Computed values

PET-OMAD-S+D3(BJ) (machine-learned potential) run on chalcopyrite copper gallium selenide [I-42d], (001) biaxial strain, ε = +3% (remark: without LO-TO splitting) finished: top zone-centre optical mode = 245 1/cm; vs observed: unstrained CuGaSe2 (I-42d): highest zone-centre phonon 257 cm⁻¹ (polarised infrared reflectivity)
optB86b-vdW run on rhombohedral GeHfO6Zn2 [R3], external pressure of 4 GPa finished: calculated band gap = 3.25 eV
GFN1-xTB (tight binding) run on trigonal ordered Bi2Se0.75Te0.25 [P3m1] (remark: doubtful: it relaxed to a cell whose proportions differ from the given one's by over 8%) finished: mean atomic volume = 29.2 Å³ per atom
PBE run on ilmenite-type ZnSiO3 [R-3], +0.75% uniaxial strain along [1-100] finished: unit-cell parameter c = 13.98 angstrom, crystal density = 5.023 g/cc, average nearest-neighbor distance = 1.832 angstrom, minimum first-shell distance around Zn = 1.986 angstrom, longest Zn bond length in the first coordination shell = 1.998 angstrom, mean lateral strain ε_lat = -0.208 %; vs observed: unstrained ZnSiO3 (ilmenite, R-3): a = 4.746, c = 13.757 Å, density 5.253 g/cm³ (X-ray density, powder X-ray diffraction)